compound & symmetry & case & functional & result & observed \\
\hline
LaIrPtSi₂ & I4mm & - & DFT (r2SCAN) & crystallographic density D_x 10.50 g/cc; cohesion energy 6.26 eV/atom; DOS(E_F) 0.49 per eV per atom & - \\
LiLuW₂O₈ & P2/c & - & r2SCANh & heat of formation -2.72 eV/atom & - \\
stibnite (Sb2S3) & Pnma & - & r2SCAN+rVV10 & crystallographic density D_x 4.31 g/cc; cohesion energy 3.26 eV/atom & density 4.63 g/cm³ (stibnite, specific gravity of mineral), cohesive energy 3.12 eV per atom (heats of formation) \\
CsLuSn2Se6 & P1 & - & HSEsol & magnetic moment per atom 0.00 μ_B/atom & - \\
NaAgAs₂S₄ & P1 & - & DFT (r2SCAN) & volume 22.5 Å3/atom & - \\
Mn₂CrSbO₆ & R3 & - & r2SCAN+rVV10 & heat of formation -2.02 eV/atom & - \\
thorium nitride bromide (ThNBr) & P4/nmm & no spin & r2SCAN+rVV10 & crystallographic density D_x 8.52 g/cc; cohesion energy 6.48 eV/atom & - \\
BaHgSe₂ & Pnma & - & r2SCAN+rVV10 & volume 30.4 Å3/atom & BaHgSe2 (Pmc21): volume 30.76 Å³/atom (153 K, diffraction) \\
ZrTiCl₂ & P3m1 & - & rev-vdW-DF2 & crystallographic density D_x 4.29 g/cc; signed distance to the hull of all other phases (positive above) 116 meV/atom; DOS(E_F) 0.79 per eV per atom & - \\
thallium hafnium chloride (Tl₂HfCl₆) & Fm-3m & - & DFT (r2SCAN) & heat of formation -1.79 eV/atom & - \\
rock-salt scandium arsenide & Fm-3m & - & the RPA on formation and cohesion (on PBE's orbitals) & ΔE_f^RPA -1.47 eV/atom; E_coh (RPA) 4.71 eV/atom & formation enthalpy -1.39 eV/atom (298 K, thermochemical tables), cohesive energy 945 kJ/mol (heats of formation) \\
C₅H₃NI₂ & Fmm2 & - & hybrid DFT (HSE06) & theoretical direct band gap 4.43 eV & - \\
BaEuCd2 & Fm-3m & - & DFT (r2SCAN) & max. atomic moment 7.02 Bohr magnetons; J_s 0.00 T; Fermi-level spin polarization magnitude 0.0 %; energy advantage of parallel spin alignment over the best alternative arrangement -31.4 meV per magnetic atom & - \\
LuAl(BO₃)₂ & R-3 & - & a fit to the RPA's screening (on r2SCAN's bands) & inverse screening length μ 1.52 Å⁻¹ & - \\
Mn2GeO5 & Cc & - & r2SCAN+U+rVV10 & crystallographic density D_x 5.41 g/cc; signed distance to the hull of all other phases (positive above) 61 meV/atom & - \\
SmPb2Sn & P4/mmm & - & DFT (PBEsol) & non-f band gap (PBEsol, valence from the Hubbard-I limit) 0.0 eV & - \\
Ba₂La₃As₄ & R-3m & - & DFT (r2SCAN) & magnetic moment per atom 0.00 μ_B/atom & - \\
orthorhombic perovskite scandium aluminate & - & - & DFT (r2SCAN) & theoretical direct band gap 5.36 eV & - \\
CsLi₂AsS₄ & I-42m & - & DFT (r2SCAN) & crystallographic density D_x 2.87 g/cc; signed distance to the hull of all other phases (positive above) 49 meV/atom; cohesion energy 3.27 eV/atom & - \\
RbCoFeF₇ & Pc & - & r2SCAN+U & heat of formation -2.56 eV/atom & - \\
KAu₄Sn & Cmmm & no spin & DFT (r2SCAN) & crystallographic density D_x 11.53 g/cc; cohesion energy 3.18 eV/atom; DOS(E_F) 0.34 per eV per atom & - \\
Mg₂Rh₁₀H₃ & P-3m1 & - & DFT (r2SCAN) & magnetic moment per atom 0.00 μ_B/atom & - \\
LiCuTe & F-43m & - & hybrid DFT (HSE06) & theoretical direct band gap 2.20 eV & - \\
KCuTe & P6₃/mmc & - & HSE06, on r2SCAN+rVV10's cells & pressure coefficient of the HSE06 band gap 119.2 meV per GPa & - \\